Computed values

1. Sn$_3$SiGe$_5$C$_9$ in P31m, No. 157, +2% biaxial strain in the (0001) plane: HSE06@PBE theoretical band gap E$_g$ 2.08 eV
2. Ga$_4$SbAs$_2$P in P-42m, No. 111: PBE+D3(BJ) theoretical band gap E$_g$ 0.17 eV
3. AgTaW$_2$ in Cmm2, No. 35: EAM (force field) isotropic shear modulus μ (Hill approximation) 76.99 GPa, Young's modulus (Voigt–Reuss–Hill average) 204.0 GPa, VRH Poisson's ratio 0.325, isotropic aggregate V$_P$ 4.306 km/s, polycrystalline transverse sound velocity 2.193 km/s, elastic Debye temperature θ$_D$ 284.4 K
4. TiVSe$_2$Te$_2$, 2D sheet, -2% biaxial strain in its plane: PBEsol mean nearest-neighbour (NN) spacing 2.546 Å, thickness between the outermost atoms 3.389 Å, minimum distance from Ti to its nearest neighbors 2.479 Å, longest Ti–X distance (X = first-shell neighbor) 2.755 Å
5. AlH$_3$ in R-3c, No. 167, at 1.5 GPa: PBE theoretical smallest direct gap 2.592 eV [experiment: AlH3 (R-3c) at ambient pressure: optical gap 3.72 eV (powder, UV-vis diffuse reflectance absorption edge)]
6. Zn3SSeTe in P3m1, No. 156: PET-OMat-S (machine-learned potential) wavenumber of the lowest-lying optical phonon at the Brillouin zone centre (negative if imaginary) 30.14 cm-1
7. 2H-SiC, +1.5% biaxial strain in the (0001) plane: PBE atomic volume 10.8 Å^3/atom [experiment: unstrained SiC (P63mc): volume 10.34 Å³/atom (diffraction)]
8. CrCl$_3$, 2D sheet, -1.5% biaxial strain in its plane: LDA CBM depth below vacuum 5.01 eV
9. LiO$_8$ in C2/m, No. 12, -1% biaxial strain in the (001) plane: r2SCAN+D3(BJ) theoretical band gap E$_g$ 0.00 eV
10. Al5In3P2As2Sb4 in Cm: PBEsol cell length a 13.99 Å, lattice parameter b 8.415 Å, cell length c 10.13 Å, volumetric mass density 4.529 g/cm3, mean nearest-neighbour (NN) spacing 2.518 Å, angle β between the conventional lattice vectors a and c 133.6 °
11. 2H-WSe$_2$, +2.4% biaxial strain in the (0001) plane, other dimensions held: PBE0@PBE theoretical band gap E$_g$ 1.93 eV [experiment: unstrained WSe2 (layer-type, P63/mmc): band gap 1.2 eV]
12. HfTa$_2$TiO$_8$ in Pm, No. 6, at 8 GPa: HSE06 theoretical band gap E$_g$ 0.00 eV
13. NaBiRu$_2$O$_6$ in P4/mmm, No. 123: vdW-DF2 density of electronic states g(E) within roughly 0.2 eV on either side of the Fermi level 0.628 states/eV per atom
14. LaNi2Si3 in P6/mmm: PET-OMat-S (machine-learned potential) enthalpy of formation -0.60 eV/atom
15. TlCdLaMoO6 in F-43m: PBE volumetric mass density 7.530 g/cm3, mean nearest-neighbour (NN) spacing 2.152 Å, cell length a 8.298 Å, average of the 6 shortest interatomic distances from the Cd site 2.232 Å
16. PtHgSb$_3$ in I4mm, No. 107: r2SCAN+SOC density of electronic states g(E) within roughly 0.2 eV on either side of the Fermi level 0.513 states/eV per atom
17. ω-Ti, +1.6% biaxial strain in the (11-20) plane: LDA atomic volume 16.2 Å^3/atom [experiment: unstrained Ti (P63/mmc): volume 17.66 Å³/atom (diffraction)]
18. ThCr2Si2-type BaCo$_2$As$_2$, spins ferromagnetic: PBE cell length a 3.972 Å, cell length c 12.58 Å, volumetric mass density 6.775 g/cm3, mean nearest-neighbour (NN) spacing 2.545 Å [experiment: BaCo2As2 (I4/mmm): a = 3.954, c = 12.652 Å (powder X-ray diffraction)]
19. 3R-GaSe, -1% biaxial strain in the (0001) plane: PBE+D3(BJ) (remark: without LO-TO splitting) highest phonon wavenumber at q = 0 (without LO–TO splitting) 307 cm-1 [experiment: unstrained GaSe (γ, R3m): highest zone-centre phonon 307.4 cm⁻¹ (single crystal, 298 K, A1 mode, Raman scattering)]
20. PbGe$_7$ in Pmm2, No. 25: LAK (remark: doubtful: it includes the strain energy of another functional's geometry) enthalpy of formation 0.16 eV/atom
21. WMoS$_4$, 2D sheet, +1.5% biaxial strain in its plane: Stillinger-Weber (force field) energy relative to the unstrained structure 5.516 meV/atom, mean in-plane 2D stress (positive = tensile) 2.015 N/m
22. GeSi$_3$ in Imm2, No. 44, +0.5% biaxial strain in the (010) plane: PBEsol energy relative to the unstrained structure 0.668 meV/atom, average in-plane normal stress (+ tensile, − compressive) 1.049 GPa
23. Ga2InN3 in R3: HSE06@PBE theoretical band gap E$_g$ 1.92 eV
24. orthorhombic SnSe in Pnma, No. 62, -2.4% biaxial strain in the (100) plane: LDA wavenumber of the lowest-lying optical phonon at the Brillouin zone centre (negative if imaginary) 30.31 cm-1
25. SrAl$_2$TiO$_6$ in I-42m, No. 121: PBEsol enthalpy of formation -2.90 eV/atom
26. B1 InAs: PBEsol density of electronic states g(E) within roughly 0.2 eV on either side of the Fermi level 0.563 states/eV per atom, average electron speed at the Fermi level 8.410 10⁵ m/s
27. CsRbSn$_2$Cl$_6$ in P4/mmm, No. 123: PW91 harmonic average of the effective mass of holes over crystal directions 0.069 m_0
28. Mn$_3$Ni$_3$SbP$_2$ in P-6, No. 174, +1.2% biaxial strain in the (0001) plane: PBE (0001) out-of-plane strain -1.623 %
29. hexagonal ZrP: PBEsol atomic volume 18.1 Å^3/atom [experiment: ZrP (Fm-3m): volume 18.30 Å³/atom (diffraction)]
30. L12 NbRu3 in Pm-3m, -2.4% biaxial strain in the (001) plane: CHGNet 0.3.0 (machine-learned potential) atomic volume 15.0 Å^3/atom
31. Zn2CrFeO5 in P63/mmc: PBE+U enthalpy of formation -1.86 eV/atom
32. BN in P-6m2, No. 187: HSE06 theoretical smallest direct gap 5.789 eV [experiment: BN (hexagonal (h-BN), P63/mmc): smallest direct gap 6.4 eV (film, 300 K, photocurrent spectroscopy)]